Simulation summary

crystal & space group & system & method & remark & result & observed \\
\hline
LiRbGeF$_{6}$(11$\bar{2}$0) slab & P312 & 7.8 Å thick & DFT (PBEsol) & - & electron affinity χ 3.65 eV & - \\
Mo$_{5}$B$_{2}$P & Fmmm & gallium-on-boron substitution (Ga$_{\mathrm{B}}$), substitution level 1/8 & r2SCAN+D3(BJ) & - & density of states within about 0.4 eV of the Fermi energy 0.618 states/eV per atom & - \\
NbHfN$_{2}$ & Pbcm & neutral hafnium-on-niobium antisite defect (Hf$_{\mathrm{Nb}}$), 32-atom supercell & HISS & - & density of states within about 0.4 eV of the Fermi energy 0.216 states/eV per atom & - \\
CuGdO$_{2}$ & - & (11$\bar{2}$0)-cut slab, ca. 7 Å thick, in the ordered crystal's own setting, outermost Gd sites occupied by Co & r2SCAN meta-GGA & - & maximum spin magnetic moment on a single atom 6.925 Bohr magnetons & - \\
AlGaO$_{3}$ & Cm & lead-on-gallium substitution (Pb$_{\mathrm{Ga}}$) (site 2 of 3), substitution level 1/9 & r2SCAN+rVV10 & - & computed widest DOS gap near the Fermi level E$_{F}$ 1.737 eV; computed E$_{LUMO}$ − E$_{HOMO}$ 0.199 eV & AlGaO3 (alloy, R-3c): band gap 6.45 eV (film, XPS energy-loss onset) \\
WMoS3Se & Pmn21 & sheet, 3 layers & HSE06+D3 & - & computed band-gap energy 1.40 eV & - \\
Pd3Al & I4/mcm & - & PET-OMat-S (machine-learned potential) & - & compression modulus 156 GPa & - \\
Mo$_{4}$Ti$_{3}$HfC$_{8}$ & P$\bar{1}$ & nitrogen-on-carbon substitution (N$_{\mathrm{C}}$) (site 2 of 3), substitution level 1/24 & TM & doubtful: it includes the strain energy of another functional's geometry & ΔE$_{sub}$ -1.35 eV & - \\
SnPtBaGe$_{2}$ & I4mm & palladium-on-platinum substitution (Pd$_{\mathrm{Pt}}$), substitution level 1/5 & r2SCAN+SOC & - & density of states within about 0.4 eV of the Fermi energy 0.347 states/eV per atom & - \\
Al$_{3}$Cu$_{2}$CoZrLi$_{2}$ & Amm2 & - & r2SCAN meta-GGA & - & formation energy from the elements -0.21 eV/atom & - \\
PrRuSi & P4/nmm & Zr substituting for Pr, 1 in 8 & DFT (PBEsol) & - & density of states within about 0.4 eV of the Fermi energy 2.157 states/eV per atom; spin polarisation near the Fermi level 66.93 %; net μ$_{spin}$ per cell 15.07 Bohr magnetons; maximum spin magnetic moment on a single atom 2.011 Bohr magnetons & - \\
Pt$_{2}$S$_{2}$SeTe & P2/m & neutral platinum-on-tellurium antisite defect (Pt$_{\mathrm{Te}}$), relative to the pure elements, supercell of 24 atoms & r2SCAN+rVV10 & - & defect formation energy 0.82 eV & - \\
Co$_{2}$BaS$_{3}$ & Cmcm & selenium-on-sulfur substitution (Se$_{\mathrm{S}}$) (4-fold site), substitution level 1/12 & r2SCAN meta-GGA & - & density of states within about 0.4 eV of the Fermi energy 0.447 states/eV per atom; spin polarisation near the Fermi level -61.90 %; net μ$_{spin}$ per cell 23.89 Bohr magnetons; maximum spin magnetic moment on a single atom 2.345 Bohr magnetons & - \\
BiK$_{2}$SbS$_{2}$Se$_{2}$ & Cm & - & DFT-LDA & doubtful: it includes the strain energy of another functional's geometry & formation energy from the elements -0.80 eV/atom & - \\
Co$_{3}$Si(100) slab & I4/mmm & 3.5 Å thick & DFT (PBEsol) & - & density of states within about 0.2 eV of the Fermi energy 1.600 states/eV per atom; spin polarisation near the Fermi level -62.17 %; maximum spin magnetic moment on a single atom 1.777 Bohr magnetons & - \\
rutile ruthenium oxide & - & sulfur-on-oxygen substitution (S$_{\mathrm{O}}$), substitution level 1/16 & DFT (PBEsol) & - & density of states within about 0.4 eV of the Fermi energy 0.631 states/eV per atom & - \\
Hf4SbAs2P & P-6m2 & Ga substituting for Sb, 1 in 4 & PET-OMAD-S (machine-learned potential) & - & ΔE$_{sub}$ 0.64 eV & - \\
VCdNaO$_{4}$ & Cmcm & phosphorus-on-oxygen substitution (P$_{\mathrm{O}}$) (2-fold site), substitution level 1/16 & r2SCAN meta-GGA & - & net μ$_{spin}$ per cell 1 Bohr magnetons & - \\
NbK$_{3}$Se$_{2}$Te$_{2}$(110) slab & Fmm2 & 16.2 Å thick & HSE06 hybrid DFT & - & computed band-gap energy 2.12 eV & - \\
TiZr$_{2}$HfSi$_{8}$ & Amm2 & neutral hafnium-on-zirconium antisite defect (Hf$_{\mathrm{Zr}}$), 36-atom supercell & r2SCAN+SOC & - & density of states within about 0.4 eV of the Fermi energy 0.255 states/eV per atom & - \\
In$_{2}$Ba$_{3}$O$_{4}$S$_{2}$ & I4/mmm & - & DFT (PBEsol) & - & formation energy from the elements -1.99 eV/atom & - \\
TaNb3Zn4 & I4mm & - & r2SCAN+D3(BJ)+SOC & - & atomic volume 16.3 Å³ per atom & - \\
titania-II & - & - & GW (G₀W₀@r2SCAN) & - & computed widest DOS gap near the Fermi level E$_{F}$ 4.106 eV; computed E$_{LUMO}$ − E$_{HOMO}$ 4.106 eV & TiO2 (Pbcn): optical gap 3.18 eV (nanostructure, roughly, taken as an indirect gap, at an unstated temperature, by EELS and diffuse reflectance, on a nanocrystalline powder) \\
Al$_{18}$Ni$_{3}$TiTa$_{2}$ & C2 & - & HSE06 hybrid DFT & - & atomic volume 15.0 Å³ per atom & - \\